## orthorhombic Ag3CuIn4 (space group Pmm2, #25), ε_biax = -0.75% in the (001) plane
DFT-r2SCAN results
volume: 20.3 Å³ per atom

## matlockite-type BaFCl (space group P4/nmm, #129), uniaxially strained by -0.5% along [110]
DFT (LDA) results
calculated smallest direct gap: 5.152 eV

## tetragonal ErFeNiSn3 (space group I4/mmm, #139)
DFT-PBE results
a: 4.469 Å
unit-cell edge length c: 25.59 Å

## A15 Mo3Ga
PET-OMat-S (machine-learned potential) results
formation energy from the elements: -0.14 eV atom⁻¹
expt.: formation enthalpy = -66.4 kJ/mol (powder, high-temperature direct synthesis calorimetry)